optB88-vdW run on antifluorite Li2Te finished: formation enthalpy = -1.11 eV per atom; vs measured: formation enthalpy = -85 kcal/mol (298 K)
DD-r2SCANH run on hexagonal B12 Ga3 I1 K3 S12 Sm1 [No. 182], on the r2SCAN structure (remark: 4f levels left out) finished: theoretical lowest direct bandgap = 4.31 eV; vs measured: optical gap = 2.35 eV (diffuse reflectance)
LDA run on cubic Ca1 F3 Rb1 [No. 221] finished: formation enthalpy = -3.67 eV per atom
r2SCAN0 run on cubic BaF2 finished: electronic contribution to the dielectric constant = 2.16; vs measured: electronic permittivity = 2.09
BLYP run on monoclinic Ga4 Se7 Sn1 [No. 7] finished: theoretical bandgap energy = 1.29 eV; vs measured: band gap = 2.55 eV
r2SCANh run on CsBi4Te6 [C2/m] finished: theoretical bandgap energy = 0.96 eV; vs measured: band gap = 0.1 eV (powder, 295 K, infrared diffuse reflectance)
revTPSS run on cubic Ho1 N1 [No. 225] (remark: 4f levels left out) finished: theoretical bandgap energy = 0.00 eV; vs measured: Ho1 N1 (Fm-3m): smallest direct gap = 1.48 eV (film, optical spectroscopy)
PBEsol run on BaSrTi2O6 [Fm-3m] finished: theoretical bandgap energy = 1.82 eV; vs measured: Ba0.5Sr0.5TiO3 (alloy, Pm-3m): optical gap = 3.2 eV (film, spin-coated at 8000 rpm on Si, annealed at 850 C, Tauc plot from reflectance)